compound & space group & case & theory & result & expt. \\
\hline
rhombohedral lanthanum manganese vanadium oxide LaMn$_{6}$VO$_{12}$ & R$\bar{3}$ & - & DFT (r2SCAN) & formation energy -2.39 eV/atom & - \\
cubic cesium nickel chromium chloride CsNiCrCl$_{6}$ & F$\bar{4}$3m & - & DFT (PBE) & cell volume per atom 25.5 Å³/atom & - \\
Ta2WSiC & Cmcm & - & DFT (r2SCAN) & magnetic moment 0.00 Bohr magnetons per atom & - \\
orthorhombic Ba$_{2}$Pb intermetallic & Pnma & - & r2SCAN+rVV10 & cell volume per atom 44.0 Å³/atom & - \\
rhombohedral Tl$_{3}$RbBr$_{2}$Cl$_{2}$ & R$\bar{3}$m & - & r2SCAN+rVV10 & mass density 6.47 g/cm^3; formation energy with respect to competing phases 13 meV atom⁻¹; cohesive energy 3.02 eV/atom & - \\
BiI3-type VBr$_{3}$ & - & - & r2SCAN+rVV10 & cell volume per atom 27.3 Å³/atom & - \\
Fe2Mo3O8 & Cm & - & r2SCAN+U & maximum on-site magnetic moment 3.43 Bohr magnetons; magnetization 0.00 T; E(lowest non-FM order) − E(FM) -13 meV per magnetic atom & Fe2Mo3O8 (hexagonal polar, P63mc): ordered moment 4.61 μB (for Fe, 1.7 K, neutron powder diffraction) \\
K4PbO3 & Cc & - & DFT (PBEsol) & magnetic moment 0.00 Bohr magnetons per atom & - \\
trigonal copper magnesium sulfide Cu$_{2}$MgS$_{2}$ & P$\bar{3}$m1 & - & DFT (PBE) & calculated energy gap 0.73 eV & - \\
MnCl2 & I-42d & - & r2SCAN+U & mass density 2.47 g/cm^3; formation energy with respect to competing phases 79 meV atom⁻¹ & MnCl2 (R-3m): density 2.98 g/cm³ (given as specific gravity) \\
triclinic barium cadmium tin selenide BaCdSn$_{2}$Se$_{6}$ & P1 & - & hybrid DFT (HSE06) & calculated smallest direct gap 2.03 eV & - \\
LiBO2 & P21/c & - & DFT (PBEsol) & full-QHA α$_{V}$/3 at 300 K (PBEsol) 17.3 10⁻⁶/K; fraction of the positive thermal expansion canceled by negative-Grüneisen modes at 300 K (PBEsol) 5 % & - \\
Li2HfN2 & P-3m1 & - & DFT (PBE) & mass density 7.28 g/cm^3; cohesive energy 5.21 eV/atom & - \\
trigonal U$_{9}$C$_{3}$P$_{2}$S$_{4}$ & P$\bar{3}$m1 & - & DFT (r2SCAN) & formation energy -1.15 eV/atom & - \\
tetragonal cesium copper fluoride CsCuF$_{3}$ & I4/mcm & element: Cu & r2SCAN+U+V & average linear-response Hubbard U (r2SCAN) 6.37 eV; average intersite interaction V with the ligands from r2SCAN linear-response theory 1.43 eV & - \\
orthorhombic yttrium copper beryllium silicide Y$_{3}$Cu$_{5}$Be$_{2}$Si$_{5}$ & Imm2 & - & DFT (PBE) & formation energy -0.53 eV/atom & - \\